Simulation summary

According to DFT-PBE, K2NiF4-type cesium tetrachlorocadmate has a lattice constant a of 5.384 Å, a lattice constant c of 17.11 Å, a density of 3.482 g/cm³, a mean distance to the nearest neighbour of 2.899 Å and a mean distance from Cl to its nearest neighbour of 2.655 Å. Experimentally, Cs2CdCl4 (I4/mmm) has a = 5.26, c = 16.88 Å (diffraction).
According to DFT-PBEsol, a (10-10)-oriented surface of AlCNbTi [P-3m1] (5.3 Å slab) has a work function of 4.39 eV.
According to SevenNet-0+D3(BJ) (machine-learned potential), ordered HfSn$_{0.5}$Si$_{0.5}$O$_4$ [I-4m2] has an elastic constant C44 of 42.98 GPa, a Poisson's ratio (Hill average) of 0.353, a longitudinal speed of sound in a polycrystal of 6.278 km/s, a transverse speed of sound in a polycrystal of 2.995 km/s and an elastic Debye temperature of 438.1 K.
According to WC, ZrN [P63/mmc] (remark: doubtful: it includes the strain energy of another functional's geometry) has a formation energy of -1.91 eV per atom. As measured, ZrN (Fm-3m) has a formation enthalpy of -87 kcal/mol, or -1.89 eV/atom (298 K).
At the DFT-PBE level, a (0 0 1)-oriented surface of Si$_6$Ta$_2$Ti [C222] (19.7 Å slab) (remark: doubtful: it includes the strain energy of another functional's geometry) shows a surface energy of 2.37 J/m².
At the DFT-PBE level, substitutional As on the Te site (AsTe) (next to 2 Bi and 1 Sb) in a sheet of BiSbSeTe$_2$ (site fraction 1/8) shows a lattice constant a of 4.251 Å, a lattice constant b of 7.366 Å, a height between the outermost atoms of 7.304 Å, a mean distance from the doped site to its 3 nearest neighbours of 2.799 Å and a change in area per atom of -1.548 %.
At the PBE+D3(BJ) level, a neutral vacancy on the Sb sublattice (VSb) (5-fold site) in BiS$_3$Sb [Cm] (cell size N$_{atoms}$ = 30) (remark: doubtful: the moment doesn't fit the electron count, so bands are partly filled on this k-mesh) shows a net spin moment of the cell of 0.622 μB and a largest spin moment on one atom of 0.054 μB.
At the DFT-r2SCAN level, substitutional Br on the S site (Br$_{\mathrm{S}}$) (next to 3 V) in S$_2$ScSe$_2$V [P3m1] (site fraction 1/8) shows a density of states within about 0.4 eV of the Fermi level of 0.361 states/eV per atom, a spin polarisation near the Fermi level of 8.23 %, a net spin moment of the cell of 4.368 μB and a largest spin moment on one atom of 1.123 μB.
According to WC, a (0 0 1)-oriented surface of tantalum hemicarbide (Ta$_2$C) [Pbcn] (10.7 Å slab) has a density of states within about 0.2 eV of the Fermi level of 0.490 states/eV per atom.
According to DFT (LDA), InGa3P3Sb [P1] (remark: doubtful: the gap is so narrow that the bands may be inverted) has a hole mass (harmonic mean over directions) of 0.090 m_e.
At the PET-OMat-S (machine-learned potential) level, a two-dimensional structure of ordered InI$_{0.5}$Cl$_{0.5}$ (remark: doubtful: the cell and its end members may not have kept one structure) shows an energy of mixing from InI and InCl as such sheets of 28.03 meV/atom.
According to DFT-PBEsol, sodium ferrite (NaFeO$_2$) [C2/m] has a computed gap between filled and empty levels of 0.000 eV.